DFT results

We ran r2SCANh on a neutral Cd vacancy defect in Cd₃Zn₄Al₄Se₁₂ (space group #1) (Cd-rich growth conditions) and found that its formation energy is 0.58 eV. When a neutral O vacancy defect in pyrochlore yttrium dititanate (O-rich growth conditions) is calculated with r2SCAN, the formation energy is 5.53 eV. We ran r2SCAN+rVV10 on Ta₇S₂ (space group #139) and found that its volume is 17.3 Å³ per atom. When delafossite AgFeO2 (space group R-3m) is calculated with r2SCAN+U, the volume is 12.5 Å³ per atom. When it is measured, the volume is 12.39 Å³/atom (diffraction). When ZrGeO4 (space group I41/a) is calculated with a learned potential, on slabs that it relaxed and DFT didn't, the mean surface energy of the equilibrium shape, from slabs that a learned potential relaxed and DFT didn't is 1.67 J/m², the share of the equilibrium shape on its main form of face, from slabs that a learned potential relaxed and DFT didn't is 33 %, the flatness of the equilibrium shape, from slabs that a learned potential relaxed and DFT didn't is 1.34, the elongation of the equilibrium shape, from slabs that a learned potential relaxed and DFT didn't is 1 and the sphericity of the equilibrium shape, from slabs that a learned potential relaxed and DFT didn't is 0.95. When Ti2Co2GeTe (space group P-4m2) is calculated with r2SCAN, the volume is 15.6 Å³ per atom. When NiGeO4 (space group Pnma) is calculated with HSE06, the calculated least direct gap is 2.60 eV and the calculated band gap with spin-orbit coupling is 2.31 eV. When Mg₇Hg₇ZnTcSe₈S₈ (space group #6) is calculated with r2SCAN+rVV10, the formation energy is -0.78 eV per atom. We ran r2SCAN on LiCaYMg3N4 (space group P1) and found that its net magnetic moment is 0.00 μB per atom. When spessartine garnet Mn₃Al₂Si₃O₁₂ is calculated with r2SCAN+U, the density is 4.19 g/cm³ and the energy above competing phases is -19 meV/atom. Measurements on Mn3Al2Si3O12 (Ia-3d) find a density of 4.19 g/cm³ (spessartine garnet). When Cs₂NaGdH₄F₂ (space group #139) is calculated with an estimate of Ce³⁺'s light (PBEsol ΔSCF and a learned potential's force constants, scaled to measurement), the estimated energy of Ce³⁺'s 5d-4f emission is 2.09 eV. We ran RPBE on the (211) Mo₂ReSi surface (space group #131) and found that its adsorption energy of N by RPBE is -1.46 eV.